DFT results

With r2SCAN, we obtain for Ta5C2N3 in R-3m a volume per atom of 10.9 Å3/atom.
Calculations on CrSi2-type TaGe2 (biaxial ε∥ = +0.75%, (0001) plane) with CHGNet 0.3.0 (machine-learned potential) yield a volume per atom of 16.5 Å3/atom. Measurements on unstrained TaGe2 (P6222) find a volume of 15.79 Å³/atom (diffraction).
With MACE-MPA-0 (machine-learned potential), we obtain for Pb2ZrTiO6 in Fm-3m a volume per atom of 13.6 Å3/atom.
With MACE-MPA-0 (machine-learned potential), we obtain for Na4MgAu in I422 a volume per atom of 29.1 Å3/atom.
Calculations on MgSnCSe in R3m (-2.4% [11-20] uniaxial strain) with rSCAN yield a volume per atom of 21.6 Å3/atom.
Calculations on GeSiO4 in P2/c (+2% biaxial strain in the (001) plane) with PBE yield a volume per atom of 8.9 Å3/atom.
Calculations on Si in Pm-3m with PBEsol yield a volume per atom of 15.9 Å3/atom. When Si (Fd-3m) is measured, the volume is 20.02 Å³/atom (298 K, diffraction).
Calculations on Sc2Ge2Te5 in P-3m1 with rev-vdW-DF2 yield a volume per atom of 28.5 Å3/atom.
Calculations on Mo6PtAl in Pm-3 with EAM (force field) yield a volume per atom of 16.2 Å3/atom.
Calculations on PtNiGe2 in Pmc2_1 (biaxial ε∥ = +2.4%, (001) plane) with PBEsol yield a volume per atom of 15.3 Å3/atom.
With MACE-MPA-0 (machine-learned potential), we obtain for RbKCl2 in P4/mmm a volume per atom of 35.1 Å3/atom.
With Vashishta (force field), we obtain for 4H-SiC in P63mc (-1.5% biaxial strain in the (0001) plane) a volume per atom of 10.1 Å3/atom. As measured, unstrained SiC (R3m) has a volume of 10.33 Å³/atom (diffraction).
With PET-OMat-S (machine-learned potential), we obtain for ZrAs in Fm-3m a volume per atom of 20.5 Å3/atom. In the lab, ZrAs (P63/mmc) shows a volume of 20.16 Å³/atom (diffraction).
With LDA, we obtain for 1T-HfSe2 in P-3m1 (biaxial ε∥ = +3%, (0001) plane) a volume per atom of 24.3 Å3/atom.
Calculations on Si7C4Ge3 in R3m (under 1.5 GPa pressure) with rev-vdW-DF2 yield a volume per atom of 14.1 Å3/atom.
With PBEsol, we obtain for CdZnAl4O8 in Cm a volume per atom of 10.3 Å3/atom.
With PBE, we obtain for NiMoAl10 in P312 (biaxial ε∥ = -0.5%, (0001) plane) a volume per atom of 15.2 Å3/atom.
Calculations on cubic KBH4 in F-43m (+2% uniaxial strain along [110]) with r2SCAN yield a volume per atom of 12.2 Å3/atom. In experiments on unstrained KBH4 (P42/nmc), the volume is 12.01 Å³/atom (diffraction).
Calculations on MgO (biaxial ε∥ = +1.5%, (111) plane) with PBE yield a volume per atom of 9.9 Å3/atom. In experiments on unstrained MgO (Fm-3m), the volume is 9.33 Å³/atom (diffraction).
Calculations on CaCdF4 in P4/mmm (biaxial ε∥ = +1.6%, (100) plane) with PBEsol yield a volume per atom of 13.4 Å3/atom.
With SevenNet-l3i5 (machine-learned potential), we obtain for LiAg2Ge in Fm-3m a volume per atom of 16.7 Å3/atom. When LiAg2Ge (Fm-3m) is measured, the volume is 15.82 Å³/atom (diffraction).
With PET-MAD-S 1.6 (machine-learned potential), we obtain for CsNaCl2 in Cmcm a volume per atom of 30.7 Å3/atom.
Calculations on Ta2NbN3 in P-6 with MACE-MPA-0 (machine-learned potential) yield a volume per atom of 11.4 Å3/atom.
Calculations on InAl2As3 in P3m1 with PBEsol yield a volume per atom of 24.6 Å3/atom.
With LDA, we obtain for HfTiTa2Nb2C6 in P3m1 a volume per atom of 10.8 Å3/atom.
Calculations on NaCl-type WN with PBEsol yield a volume per atom of 9.9 Å3/atom. As measured, WN (P-6m2) has a volume of 10.23 Å³/atom (diffraction).
Calculations on TiTaW2Co12 in Amm2 (biaxial ε∥ = -0.75%, (001) plane) with PET-OMat-S (machine-learned potential) yield a volume per atom of 11.5 Å3/atom.
With PBEsol, we obtain for Na2SrSiS4 in I-42m a volume per atom of 23.0 Å3/atom.
Calculations on Ba2Mn2Sb3Bi in Immm (-3% biaxial strain in the (001) plane) with PBE yield a volume per atom of 30.2 Å3/atom.
With PBE+D3(BJ), we obtain for Bi2Te3-type In2Te3 in R-3m a volume per atom of 30.0 Å3/atom. Measurements on In2Te3 (F-43m) find a volume of 35.18 Å³/atom (diffraction).
With PBEsol, we obtain for HfVS4 in P2_1/c a volume per atom of 18.6 Å3/atom.
With r2SCAN, we obtain for PbZn5S3Se3 in Cm a volume per atom of 23.3 Å3/atom.